{"formula": "L10 titanium aluminide", "xc": "EAM (force field)", "G_Hill [GPa]": 22.54, "Hill-averaged Young's modulus [GPa]": 61.07, "C11 [GPa]": 137.4, "C12 [GPa]": 42.53, "C13 [GPa]": 55.89, "C33 [GPa]": 72.85, "measured": "TiAl (γ, P4/mmm): shear modulus = 70.1 GPa, Young's modulus = 170 GPa (298 K, approximate)"}
{"formula": "Sn₂Ge₃SiN₈", "sg": "Cm, No. 8", "xc": "DFT-PBEsol", "min. N–1NN distance [Å]": 1.892, "longest N–neighbour distance in the first coordination sphere [Å]": 2.133}
{"formula": "CoCu", "sg": "C2/m, No. 12", "xc": "DFT-PBEsol", "lattice constant a [Å]": 8.204, "unit cell dimension b [Å]": 2.466, "lattice parameter c [Å]": 4.386, "density ρ [g/cc]": 9.290, "average nearest-neighbor distance [Å]": 2.417, "conventional unit-cell parameter β [deg]": 99.27}
{"formula": "MoWCo4", "sg": "P-6m2", "xc": "PET-OMat-S (machine-learned potential)", "bulk modulus [GPa]": 212}
{"formula": "Ca2SSe", "sg": "P-6m2", "xc": "DFT-HSE06", "computed minimum direct band gap [eV]": 3.767}
{"formula": "Ge₂SeTe", "sg": "R3̄m, No. 166", "xc": "PET-OMAD-S (machine-learned potential)", "volume [Å³/atom]": 24}
{"formula": "InGaPAs", "sg": "Pmm2", "case": "-1% biaxial strain in the (100) plane", "xc": "DFT-PBE", "strain energy [meV atom⁻¹]": 2.105, "average of the two in-plane principal stresses (tension taken as positive) [GPa]": -1.324}
{"formula": "K4Cl3Br", "sg": "Pmmm", "xc": "MACE-MPA-0 (machine-learned potential)", "volume [Å³/atom]": 29}
{"formula": "CdZnSSe", "sg": "P3m1, No. 156", "case": "-0.5% biaxial strain in the (0001) plane", "xc": "Stillinger-Weber (force field)", "volume [Å³/atom]": 24}
{"formula": "Ge₃Si₈C", "sg": "Cm, No. 8", "xc": "DFT-r2SCAN", "density of electronic states g(E) within roughly 0.4 eV on either side of the Fermi level [states/eV per atom]": 0.053}
{"formula": "Al2GaAs3", "sg": "I-4m2", "xc": "PBE+D3(BJ)", "volume [Å³/atom]": 23}
{"formula": "SrTiO3", "sg": "Pm-3m", "case": "on the lattice of SrSnO3", "xc": "AM05", "remark": "doubtful", "directional harmonic mean hole mass ⟨1/m_h*⟩⁻¹ [m_0]": 1.255}
{"formula": "La₂LuAlO₆", "sg": "C2/m, No. 12", "case": "-1.2% uniaxial strain along [010]", "xc": "DFT-PBEsol", "computed electronic band gap [eV]": 3.8}
{"formula": "CdZnSe₂", "sg": "R3m, No. 160", "xc": "HSE06@PBE", "computed electronic band gap [eV]": 1.7, "measured": "CdZnSe2 (alloy, F-43m): band gap = 2.1 eV (experimental value quoted from Adachi's 2009 compilation)"}
{"formula": "Ta₂AsP", "sg": "Imm2, No. 44", "xc": "DFT-PBE", "bulk modulus [GPa]": 189}
{"formula": "hcp La", "sg": "P63/mmc", "case": "-1.2% uniaxial strain along [11-20]", "xc": "DFT-PBEsol", "remark": "doubtful: the k-mesh, or the interpolation on it, may be too coarse", "average nearest-neighbor distance [Å]": 3.614, "min. La–1NN distance [Å]": 3.614, "longest La–neighbour distance in the first coordination sphere [Å]": 3.660}
{"formula": "LiCo2", "sg": "P63/mmc", "case": "spins ferromagnetic", "xc": "DFT (LDA)", "magnetization M [μ_B/atom]": 1.0}
{"formula": "Lu2YAlO6", "sg": "I4/m", "xc": "DFT-PBEsol", "electron band mass [m_0]": 0.36}
{"formula": "SiSn", "sg": "Pmma", "case": "-2.4% biaxial strain in the (001) plane", "xc": "DFT (LDA)", "volume [Å³/atom]": 25}
{"formula": "Fe₂NiPdB₄", "sg": "Pm, No. 6", "xc": "MACE-MPA-0 (machine-learned potential)", "bulk modulus [GPa]": 232}
{"formula": "Hf2Nb2CrN5", "sg": "I4/mmm", "case": "-1.2% biaxial strain in the (001) plane", "xc": "DFT-r2SCAN", "density of electronic states g(E) within roughly 0.2 eV on either side of the Fermi level [states/eV per atom]": 0.361, "degree of spin polarisation around E_F [%]": 14.33, "max. atomic spin moment m_s [Bohr magnetons]": 2.918}
{"formula": "W₃Mo₂N₅", "sg": "P6̄m2, No. 187", "case": "+0.8% uniaxial strain along [11-20]", "xc": "DFT-PBEsol", "volume [Å³/atom]": 10}
{"formula": "3R-CaSi2", "sg": "R-3m", "case": "+2.4% biaxial strain in the (0001) plane, other dimensions held", "xc": "DFT-PBEsol", "density of electronic states g(E) within roughly 0.2 eV on either side of the Fermi level [states/eV per atom]": 0.254, "mean Fermi speed [10⁵ m/s]": 4.182, "strain energy [meV atom⁻¹]": 12.96, "average of the two in-plane principal stresses (tension taken as positive) [GPa]": 3.757}
{"formula": "FeV₂NbO₈", "sg": "C2/m, No. 12", "xc": "DFT-PBE", "remark": "not the ground state", "density ρ [g/cc]": 4.941, "average nearest-neighbor distance [Å]": 1.935, "lattice constant a [Å]": 9.378, "unit cell dimension b [Å]": 5.776, "lattice parameter c [Å]": 4.698, "conventional unit-cell parameter β [deg]": 90.61}